Formula & Symmetry & Case & Theory & Remark & Result & lab value \\
\hline
Al$_{2}$Mg$_{2}$Se$_{3}$Te$_{2}$ & P$\bar{3}$m1, No. 164 & neutral Mg-on-Al antisite defect (Mg$_\text{Al}$), relative to the pure elements, supercell of 63 atoms & rVV10 & - & E$_{f}$ 0.3 eV & - \\
Al$_{4}$PtPd$_{5}$Ca$_{2}$ & Cmmm, No. 65 & - & r2SCAN meta-GGA & - & ΔH$_{f}$ -0.9 eV per atom & - \\
Zr6CN2 & P-31m & (10-10) surface, 19.6 Å film & HSE06 hybrid DFT & doubtful: it includes the strain energy of another functional's geometry & surface energy σ 2.0 J/m^2 & - \\
PdAu12Ag3 & P4/mmm & neutral H interstitial, 32-atom cell & r2SCAN meta-GGA & - & maximum change in position of a host atom 0.070 Å & - \\
Pd4Cu3InSn & Cm & - & DFT (PBEsol) & - & ΔH$_{f}$ -0.3 eV per atom & - \\
TiSi(010) slab & Cmmm, No. 65 & slab thickness = 6.2 Å & r²SCAN+rVV10 & doubtful: it includes the strain energy of another functional's geometry & surface energy σ 1.4 J/m^2 & - \\
RuTa$_{3}$ & Pm$\bar{3}$n, No. 223 & Mn at the Ru position (Mn$_\text{Ru}$), 1/8 substitution & r2SCAN meta-GGA & - & length of lattice vector a 5.126 Å; mean distance between the dopant and its 12 nearest neighbours 2.840 Å; relative change in volume per atom -0.522 % & - \\
SnCaNa₂Br₆ & R3, no. 146 & point defect Li_Na (site 2 of 2), 1 out of 6 & PBEsol+D3(BJ) & - & calculated max. energy gap near E$_{F}$ 3.133 eV; calculated E$_{gap}$ (HOMO-LUMO) 3.133 eV & - \\
Ir$_{4}$W$_{3}$V & Imm2, No. 44 & - & r2SCAN meta-GGA & - & ΔH$_{f}$ -0.3 eV per atom & - \\
La2MnNiO6 & P21/c & - & r2SCAN meta-GGA & - & magnetic moment per atom 0.5 μ_B/atom & saturation moment per atom = 0.439 μB (polycrystal, 5 K, magnetization up to 5 T) \\
Al$_{4}$B$_{4}$N$_{7}$P & Pm, No. 6 & Si at the B position (Si$_\text{B}$) (site 3 of 4), 12.5% Si doping & revTPSS & doubtful: the k-mesh, or the interpolation on it, may be too coarse & mean density of states in a window of roughly ±0.4 eV centred on E$_{F}$ 0.027 states/eV per atom & - \\
Sr2MoWO6 & C2/m & - & DFT (PBEsol) & - & mean density of states in a window of roughly ±0.4 eV centred on E$_{F}$ 0.349 states/eV per atom; ΔE$_{mix}$ vs. Imma SrMoO$_{3}$ and Imma SrWO$_{3}$ -13.15 meV/atom & - \\
SnTi$_{3}$O & Cmcm, No. 63 & - & r2SCAN meta-GGA & - & length of lattice vector a 3.134 Å; lattice parameter b 11.20 Å; length of lattice vector c 8.476 Å; mass per unit volume 6.212 g/cm³; average nearest-neighbour interatomic distance 2.243 Å; average distance between Ti and its 2 nearest neighbours 2.112 Å & - \\
Pd6AuCu2Sn3 & Pmmm & Ga substituting for Cu, 25% Ga & DFT (PBEsol) & - & mean density of states in a window of roughly ±0.4 eV centred on E$_{F}$ 0.427 states/eV per atom & - \\
RhFe$_{5}$ & P$\bar{3}$m1, No. 164 & neutral Fe-site vacancy (V$_\text{Fe}$) (site 3 of 3), Fe-rich case, periodic cell with 36 atoms & DFT (PBEsol) & - & E$_{f}$ 2.0 eV & - \\
PdSrSi$_{3}$(100) slab & I4mm, No. 107 & slab thickness = 10.7 Å & HSE06 hybrid DFT & - & E$_{vac}$ − E$_{F}$ 3.7 eV & - \\